Formula  Symmetry  Case  Method  Remark  Result  experimental value
Sr15LaBi12Br4  Im-3m  -  r²SCAN+rVV10  -  width of the transparency window above the lowest plasmon 0.00 eV; width of the spectral range with hyperbolic behavior 0.00 eV; chroma in the L*a*b* color space 12; L* 47; a* -1; b* (yellowness/blueness) -12  -
ScGa  Pm-3m  -  r²SCAN+rVV10  -  B0 86 GPa  -
(0001)-oriented DySc2Ta3N6 surface  P6_3/mcm  -  r2SCAN  -  specific surface energy 2.7 J/m²  -
Be2Si2C3  I-4m2  carriers: electrons  a model fitted to full electron-phonon transport (PBEsol, on bands fitted to HSE06's)  -  optimal orientation-averaged n-type S²σ from a model fitted to full e-ph matrix elements 65 μW/(cm K²)  -
(311)-oriented ScGa7P8 surface  F-43m  -  r2SCAN  may be polar  specific surface energy 1.1 J/m²  -
V3B8  Fmmm  spin-orbit: if heavy  r2SCAN  -  ω_log (r2SCAN, with any SOC correction) 46.1 meV; defect-free London length λL calculated with r2SCAN, including the spin-orbit correction if any 58 nm; ξ0 (clean limit, r2SCAN + any SOC correction) 1796 nm; electron–phonon coupling constant times mean square phonon energy (r2SCAN, including any spin–orbit correction) 1100 meV²  -
Lu6Cr3Th11O40  P-42m  -  HSE06  -  calculated E_gap 3.4 eV  -
CaGe2(BO3)2  R-3  -  HSE06  without LO-TO splitting  maximum zone-center phonon frequency (no LO-TO splitting) 1256 cm^-1  -
CdZnSi2As2P2  P1  -  r2SCAN  -  ρ_calc 4.35 g/cm3; formation energy with respect to competing phases 25 meV atom⁻¹; cohesive energy Ec 3.33 eV/atom  -
FeAl3N4  P6_3mc  temperature: 300  Boltzmann equation in r²SCAN  without scattering by spins  lattice thermal conductivity (κxx + κyy + κzz)/3 at 300 K (r2SCAN, BTE) 118.37 W/mK; smallest eigenvalue of the κL tensor at 300 K (r2SCAN-BTE) 117.01 W/mK; lattice thermal conductivity anisotropy ratio κ_max/κ_min at 300 K (BTE, r2SCAN) 1.03  -
TiSnO4  Pnc2  (110) surface  r2SCAN  -  ionisation energy 8.2 eV  -
Sc5Os2In4  Pbam  -  r²SCAN+rVV10  -  volume per atom 20 Å^3/atom  -
delta-ammonium bromide  -  -  rev-vdW-DF2  -  volume per atom 11 Å^3/atom  volume 10.67 Å³/atom (diffraction)
Ge3Te4  R-3m  -  r²SCAN+rVV10  -  ρ_calc 6.35 g/cm3; formation energy with respect to competing phases 30 meV atom⁻¹; cohesive energy Ec 3.20 eV/atom; electronic DOS g(EF) 0.59 per eV per atom  -
LaAlO  P4/nmm  -  r2SCAN  -  ρ_calc 4.36 g/cm3; formation energy with respect to competing phases 235 meV atom⁻¹; cohesive energy Ec 5.49 eV/atom; electronic DOS g(EF) 0.44 per eV per atom  -
magnesium orthovanadate  R-3m  -  HSE06  -  κph(300 K) along a from HSE06 Boltzmann transport calculations 6.52 W/mK; lattice contribution to the thermal conductivity along b at 300 K (Boltzmann transport, HSE06 hybrid functional) 6.52 W/mK; c-axis lattice thermal conductivity at 300 K from the Boltzmann transport equation with HSE06 8.38 W/mK; cutoff MFP giving half of the total lattice thermal conductivity at 300 K by the BTE with the HSE06 hybrid functional 25.5 nm; mean lattice contribution to the thermal conductivity at 300 K with all elements monoisotopic (Boltzmann equation, HSE06) 7.19 W/mK; τ_4ph⁻¹/τ_tot⁻¹ for heat-carrying phonons at T = 300 K (HSE06, Boltzmann equation) 5.6 %  -